We ran DFT-r2SCAN on cubic zirconia (Fm-3m) (remark: without LO-TO splitting) and found that its maximum zone-center phonon frequency (no LO-TO splitting) is 574 cm^-1. Measurements on ZrO2 (monoclinic, P21/c) find a highest zone-centre phonon of 753 cm⁻¹ (powder, Raman spectroscopy).
We ran r2SCAN+U, harmonic on perovskite YTiO3 (remark: without LO-TO splitting) and found that its maximum zone-center phonon frequency (no LO-TO splitting) is 643 cm^-1. As measured, it has a highest zone-centre phonon of 650 cm⁻¹ (single crystal, 80 K, polarized Raman scattering).
We ran vdW-DF3-opt2 on wurtzite BeO (P63mc) (remark: without LO-TO splitting) and found that its maximum zone-center phonon frequency (no LO-TO splitting) is 878 cm^-1. Experimentally, it has a highest zone-centre phonon of 1097 cm⁻¹ (bromellite, Raman).
We ran vdW-DF-cx on corundum-type Mg4Ta2O9 (remark: without LO-TO splitting) and found that its maximum zone-center phonon frequency (no LO-TO splitting) is 799 cm^-1. Measurements on it find a highest zone-centre phonon of 823 cm⁻¹ (powder, 84 K, Raman scattering).
We ran r2SCAN+rVV10 on zinc-blende ZnSe (F-43m) (remark: without LO-TO splitting) and found that its maximum zone-center phonon frequency (no LO-TO splitting) is 209 cm^-1. Measurements on it find a highest zone-centre phonon of 205 cm⁻¹ (zinc blende, powder, 300 K, Raman scattering).
We ran AM05 on rocksalt magnesium sulfide (Fm-3m) (remark: without LO-TO splitting) and found that its maximum zone-center phonon frequency (no LO-TO splitting) is 238 cm^-1. Measurements on MgS (Fm-3m) find a highest zone-centre phonon of 240 cm⁻¹ (infrared spectroscopy).
We ran r2SCAN+D4 on antimony selenoiodide (SbSeI) (Pnma) (remark: without LO-TO splitting) and found that its maximum zone-center phonon frequency (no LO-TO splitting) is 221 cm^-1. In experiments on SbSeI (Pnma), the highest zone-centre phonon is 207 cm⁻¹ (film, Raman).
We ran PET-MAD, harmonic, on a structure that the potential relaxed and DFT didn't on AlTi4N3 MAX phase (remark: without LO-TO splitting) and found that its maximum zone-center phonon frequency (no LO-TO splitting) is 594 cm^-1. Experimentally, it has a highest zone-centre phonon of 596 cm⁻¹ (highest Raman-active mode, E1g, Raman spectroscopy).
When silicon (Si) is calculated with PET-MAD, harmonic, on a structure that the potential relaxed and DFT didn't (remark: without LO-TO splitting), the maximum zone-center phonon frequency (no LO-TO splitting) is 510 cm^-1. In the lab, it shows a highest zone-centre phonon of 520 cm⁻¹ (diamond cubic, single crystal, micro-Raman).
When silver tungstate (Ag2WO4) (Pnn2) is calculated with SCAN (remark: without LO-TO splitting), the maximum zone-center phonon frequency (no LO-TO splitting) is 888 cm^-1. Experiment gives Ag2WO4 (Fd-3m) a highest zone-centre phonon of 912 cm⁻¹ (powder, micro-Raman).
We ran r2SCAN+D3 on barium manganite (BaMnO3) (P6_3mc) (remark: without LO-TO splitting) and found that its maximum zone-center phonon frequency (no LO-TO splitting) is 679 cm^-1. In experiments on it, the highest zone-centre phonon is 660 cm⁻¹ (single crystal, 295 K, Raman).
We ran revPBE+D3 on gallium arsenide (GaAs) (remark: without LO-TO splitting) and found that its maximum zone-center phonon frequency (no LO-TO splitting) is 269 cm^-1. Experiment gives it a highest zone-centre phonon of 269 cm⁻¹ (far-infrared ellipsometry).
We ran rVV10 on cubic potassium tantalate (remark: without LO-TO splitting) and found that its maximum zone-center phonon frequency (no LO-TO splitting) is 523 cm^-1. Experiment gives KTaO3 (Pm-3m) a highest zone-centre phonon of 543 cm⁻¹ (powder, 300 K, infrared reflectivity).
We ran PET-OMat, harmonic, on a structure that the potential relaxed and DFT didn't on perovskite KCoF3 (Pm-3m) (remark: without LO-TO splitting) and found that its maximum zone-center phonon frequency (no LO-TO splitting) is 391 cm^-1. In experiments on it, the highest zone-centre phonon is 423 cm⁻¹ (at room temperature, by infrared reflectivity, on a single crystal).
We ran PBE0 on rocksalt strontium oxide (remark: without LO-TO splitting) and found that its maximum zone-center phonon frequency (no LO-TO splitting) is 209 cm^-1. Measurements on it find a highest zone-centre phonon of 224 cm⁻¹.
We ran vdW-DF-cx on rocksalt potassium bromide (Fm-3m) (remark: without LO-TO splitting) and found that its maximum zone-center phonon frequency (no LO-TO splitting) is 113 cm^-1. Experimentally, KBr (Fm-3m) has a highest zone-centre phonon of 115 cm⁻¹ (film, far-infrared transmission).
We ran rev-vdW-DF2 on MgAl2O4 spinel (Fd-3m) (remark: without LO-TO splitting) and found that its maximum zone-center phonon frequency (no LO-TO splitting) is 744 cm^-1. Experiment gives MgAl2O4 (Fd-3m) a highest zone-centre phonon of 782 cm⁻¹ (cubic spinel, single crystal, Raman spectroscopy).
We ran RPBE on 211 MAX phase vanadium aluminum carbide (remark: without LO-TO splitting) and found that its maximum zone-center phonon frequency (no LO-TO splitting) is 682 cm^-1.
When B1 rubidium bromide is calculated with revPBE+D3 (remark: without LO-TO splitting), the maximum zone-center phonon frequency (no LO-TO splitting) is 84 cm^-1. In the lab, RbBr (Fm-3m) shows a highest zone-centre phonon of 88 cm⁻¹ (film, far-infrared transmission).
When 9R-barium ruthenate is calculated with r2SCAN+D4 (remark: without LO-TO splitting), the maximum zone-center phonon frequency (no LO-TO splitting) is 642 cm^-1. In the lab, BaRuO3 (R-3m) shows a highest zone-centre phonon of 625 cm⁻¹ (9-layer polytype, single crystal, 300 K, Raman scattering).
We ran r2SCAN+D4 on orthorhombic Sb2Se3 (Pnma) (remark: without LO-TO splitting) and found that its maximum zone-center phonon frequency (no LO-TO splitting) is 232 cm^-1. Experiment gives Sb2Se3 (Pnma) a highest zone-centre phonon of 213.3 cm⁻¹ (orthorhombic Pbnm, single crystal, Raman spectroscopy).
When tungsten oxytetrachloride (WOCl4) (I4) is calculated with MS2 (remark: without LO-TO splitting), the maximum zone-center phonon frequency (no LO-TO splitting) is 831 cm^-1.
When Mg2Si (Fm-3m) is calculated with r2SCAN+D3 (remark: without LO-TO splitting), the maximum zone-center phonon frequency (no LO-TO splitting) is 294 cm^-1. Experiment gives Mg2Si (Fm-3m) a highest zone-centre phonon of 266.9 cm⁻¹ (300 K, infrared-active TO mode).
When rocksalt ytterbium monosulfide (Fm-3m) is calculated with BEEF-vdW (remark: without LO-TO splitting), the maximum zone-center phonon frequency (no LO-TO splitting) is 194 cm^-1. When YbS (Fm-3m) is measured, the zone-centre TO phonon is 203 cm⁻¹ (77 K, IR).
We ran PET-OMAD, harmonic, on a structure that the potential relaxed and DFT didn't on 2H-tin disulfide (P-3m1) (remark: without LO-TO splitting) and found that its maximum zone-center phonon frequency (no LO-TO splitting) is 334 cm^-1. Measurements on it find a highest zone-centre phonon of 339 cm⁻¹ (single crystal, room-temperature far-infrared reflectivity).
We ran SCAN on alpha-potassium lutetium tungstate (remark: without LO-TO splitting) and found that its maximum zone-center phonon frequency (no LO-TO splitting) is 954 cm^-1.
When wurtzite AlN (P63mc) is calculated with DFT-r2SCAN (remark: without LO-TO splitting), the maximum zone-center phonon frequency (no LO-TO splitting) is 740 cm^-1. As measured, AlN (F-43m) has a highest zone-centre phonon of 646 cm⁻¹ (film, infrared spectroscopic ellipsometry).
We ran PET-OMAD, harmonic, on a structure that the potential relaxed and DFT didn't on LiV3O8 (P21/m) (remark: without LO-TO splitting) and found that its maximum zone-center phonon frequency (no LO-TO splitting) is 1037 cm^-1.
We ran B3LYP on olivine-type lithium nickel phosphate (remark: without LO-TO splitting) and found that its maximum zone-center phonon frequency (no LO-TO splitting) is 1135 cm^-1.
We ran r2SCAN+D3 on thallium chloride (TlCl) (Pm-3m) (remark: D3 may have made this false; without LO-TO splitting) and found that its maximum zone-center phonon frequency (no LO-TO splitting) is 55 cm^-1. Experiment gives it a zone-centre TO phonon of 63 cm⁻¹ (infrared reflectivity oscillator fit).
We ran vdW-DF2 on xenotime-type scandium phosphate (remark: without LO-TO splitting) and found that its maximum zone-center phonon frequency (no LO-TO splitting) is 982 cm^-1.
We ran MS2 on Ca12Al14O33 (I-4) (remark: without LO-TO splitting) and found that its maximum zone-center phonon frequency (no LO-TO splitting) is 932 cm^-1.